We ran PBEsol+U on Cd5ZnS4Te2 [P3m1] and found that its calculated energy of the lowest unoccupied state relative to the highest occupied state is 0.000 eV.
We ran HISS on a (110)-oriented surface of Ti2CoZn [P4/mmm] (film thickness 4.2 Å) and found that its DOS near EF (about ±0.2 eV) is 0.653 states/eV per atom.
When a neutral Mg vacancy (site 1 of 2) in Mg2HgZnTe4 [Pm] (32-atom supercell, elemental reference states) is calculated with PET-MAD-S 1.6 (machine-learned potential), the defect formation enthalpy ΔHf is 3.47 eV.
We ran GGA-PBEsol on a (100)-oriented surface of In3NSb2 [I-4m2] (film thickness 8.4 Å) and found that its specific surface energy is 0.29 J/m^2.
We ran MACE-MPA-0 (machine-learned potential) on a (101)-oriented surface of ScCr2Ga4 [I4/mmm] (film thickness 11.8 Å) and found that its specific surface energy is 1.17 J/m^2.
When a (0001)-oriented surface of Ca2Mg4Zn [R-3m] (film thickness 14.8 Å) is calculated with vdW-DF2, the specific surface energy is 0.44 J/m^2.
When a neutral B vacancy (8-fold site) in ScMoB2 [Amm2] (28-atom supercell) is calculated with HSE, the DOS near EF (about ±0.4 eV) is 0.341 states/eV per atom.
When a (010)-oriented surface of Y2CuGe6 [Amm2] (film thickness 4.0 Å) is calculated with PET-OMAD-S (machine-learned potential), the specific surface energy is 0.99 J/m^2.
When a substitutional Hf impurity at the Ti site in TiNb2Mo5 [I4/mmm] (1/4 substitution) is calculated with HISS, the DOS near EF (about ±0.4 eV) is 0.646 states/eV per atom.
We ran DD-RSH-CAM on Zn substituting for Cu in KCuTe [P63/mmc] (1 in 8) (remark: doubtful) and found that its M_tot per cell is 0.500 μB and its largest single-site spin moment (m_max) is 0.048 μB.
When the (11-20) surface of LaTlSeTe [R3m] (11.2 Å film) is calculated with MVS, the calculated smallest direct gap is 1.788 eV.
We ran WC+SOC on gamma′-Pt3Al and found that its DOS near EF (about ±0.4 eV) is 0.594 states/eV per atom.
We ran r²SCAN on Bi substituting for Te in a sheet of Si2Te (1 in 8) and found that its unit cell dimension a is 3.851 Å, its b-axis length is 3.932 Å, its vertical distance between the top and bottom atoms is 7.533 Å, its average bond length at the dopant site (2 nearest neighbors) is 2.630 Å and its per-atom area change ΔA/A0 is -1.057 %.
When Mn2CoFe3 [P-3m1] is calculated with PBEsol+DMFT, the maximum long-time d-shell magnetic moment in the paramagnetic phase is 1.821 μB and the largest instantaneous d-electron local moment is 2.633 μB.
We ran HSE on a neutral O interstitial defect in Ge2Si5C [Amm2] (32-atom supercell) and found that its DOS near EF (about ±0.4 eV) is 0.028 states/eV per atom.
When Pb5SnTe6 [C2/m] is calculated with r²SCAN, the cell volume per atom is 34.5 Å³/atom.
When a substitutional Ge impurity at the P site in Al4PAs3 [I-42m] (1/5 substitution) is calculated with PBEsol+D3(BJ) (remark: doubtful: it includes the strain energy of another functional's geometry), the energy of substitution is 2.20 eV.
We ran r²SCAN on a neutral Mg vacancy in Mg2Pd9In [P4/mmm] (24-atom supercell) and found that its DOS near EF (about ±0.4 eV) is 0.836 states/eV per atom.
When Ho2O3 (Ia-3) is measured, the band gap is 5.42 eV. We ran PBEsol+SOC on A-type Ho2O3 (remark: not the ground state) and found that its calculated energy gap is 0.26 eV.
When A15 Ta3Au [Pm-3n] is calculated with HSE12s, the DOS near EF (about ±0.4 eV) is 0.922 states/eV per atom.
In the lab, Bi2Se3 (rhombohedral tetradymite, R-3m) shows a bulk modulus of 53 GPa (300 K, high-pressure powder XRD). When Bi2Se3 [Cm] is calculated with rVV10, the bulk modulus B is 37 GPa.
We ran GGA-PBEsol on Si substituting for Al (next to 9 Al, 2 Mo and 3 Ru) in MoRuAl4 [Cmmm] (1 in 24) and found that its DOS near EF (about ±0.4 eV) is 0.813 states/eV per atom.
We ran r²SCAN on Ac2S2Te [P-3m1] and found that its cell volume per atom is 33.6 Å³/atom.
When a substitutional Ag impurity at the Ir site in Ba6IrPt2 [R-3] (1/4 substitution) is calculated with r²SCAN, the DOS near EF (about ±0.4 eV) is 0.646 states/eV per atom.
We ran HSE on a (100)-oriented surface of Al5P3Sb2 [Imm2] (film thickness 6.1 Å) and found that its electron affinity χ is 4.92 eV.
When a (100)-oriented surface of TaCo3 [I4/mmm] (film thickness 9.0 Å) is calculated with HSE12s (remark: doubtful), the E_vac − EF is 4.22 eV.
We ran r²SCAN on Fe3Co2 [I4/mmm] and found that its DOS near EF (about ±0.4 eV) is 0.404 states/eV per atom, its spin polarization near the Fermi level is -36.55 % and its largest single-site spin moment (m_max) is 3.066 μB.
When Fe2ZrO5 [Cmcm] is calculated with r²SCAN, the unit cell dimension a is 3.794 Å, the b-axis length is 10.07 Å and the lattice parameter c is 10.38 Å.
When a (010)-oriented surface of AgCu5 [Amm2] (film thickness 7.9 Å) is calculated with r2SCAN+D3(BJ) (remark: doubtful: it includes the strain energy of another functional's geometry), the specific surface energy is 1.98 J/m^2.
When a neutral Hf-on-Zr antisite in HfZrIr4Zn2 [P4/mmm] (32-atom cell) is calculated with BEEF-vdW (remark: doubtful), the DOS near EF (about ±0.4 eV) is 0.206 states/eV per atom.
When a substitutional Sn impurity at the Sb site (next to 4 Al) in InAl3P2Sb2 [R3m] (1/8 substitution) is calculated with HSE (remark: doubtful), the calculated maximum gap around the Fermi energy is 0.594 eV, the M_tot per cell is 0.000 μB and the largest single-site spin moment (m_max) is 0.000 μB.
When a (110)-oriented surface of Zr3FeN [Cmcm] (film thickness 9.3 Å) is calculated with r2SCAN+rVV10, the specific surface energy is 2.33 J/m^2.